[DFT (r2SCAN)] As2 Hg1 O8 Zr1 [C2/m]: net magnetization = 0.00 μB per atom
[r2SCAN+rVV10] Li1 O1 Rb1 [P21/m]: volume per atom = 17.1 Å³ per atom; vs experimental value: Li1 O1 Rb1 (Pnma): volume 17.11 Å³/atom (diffraction)
[DFT (PBEsol)] LaAl2Ge2 [P-3m1]: room-temperature resistivity = 21.8 uOhm cm
[DFT (r2SCAN)] Ga1 O3 Y1 [P63/mmc]: volume per atom = 12.4 Å³ per atom
[r2SCAN+rVV10] In1 Na1 Se2 [Fdd2]: volume per atom = 26.5 Å³ per atom; vs experimental value: In1 Na1 Se2 (R-3m): volume 23.79 Å³/atom (diffraction)
[DFT (r2SCAN)] B2 Cd1 O6 Zr1 [R-3]: formation energy from the elements = -2.71 eV atom⁻¹
[DFT (r2SCAN)] Al4 Ca1 Sc5 [P4/mmm]: net magnetization = 0.00 μB per atom
[DFT (PBEsol)] Cd1 In1 Li1 S2 [P3m1]: calculated smallest valence-to-conduction band separation at the same k-point = 1.55 eV
[hybrid DFT (HSE06)] ordered Cs0.5Rb0.5Br3 [P21/m]: calculated bandgap energy = 3.31 eV
[G₀W₀@r2SCAN] Na2AuAs [Cmcm], gap: G0W0, wavelength: 589, thickness: 100: one-shot GW gap Eg to which the spectrum is adjusted = 1.02 eV
[DFT (r2SCAN)] KLaPd4 [F-43m]: formation energy from the elements = -0.54 eV atom⁻¹
[Boltzmann equation in r2SCAN] Pt1 Si1 Ti1 [F-43m], temperature: 300: r²SCAN-calculated mean κph at 300 K = 28.9 W/mK
[r2SCAN+D3] H1 Lu2 O2 Sb1 [Fmm2]: net magnetization = 0.00 μB per atom
[DFT (r2SCAN)] O2 Zr1 [Pnma]: calculated density = 5.77 g cm⁻³, atomisation energy per atom = 7.51 eV atom⁻¹; vs experimental value: O2 Zr1 (phase not stated): density 5.7 g/cm³ (298 K), cohesive energy 7.6 eV per atom
[DFT (r2SCAN)] CdZn(SeCN)4 [I-4]: electronic contribution to the dielectric constant = 3.41, frequency of the lowest Γ-point optical mode = 42 cm-1, frequency of the highest optical mode at the Γ point (LO–TO splitting included) = 2212 cm-1
[hybrid DFT (HSE06)] LaTaO4 [Cmc21]: calculated smallest valence-to-conduction band separation at the same k-point = 5.02 eV, calculated band gap with SOC = 4.89 eV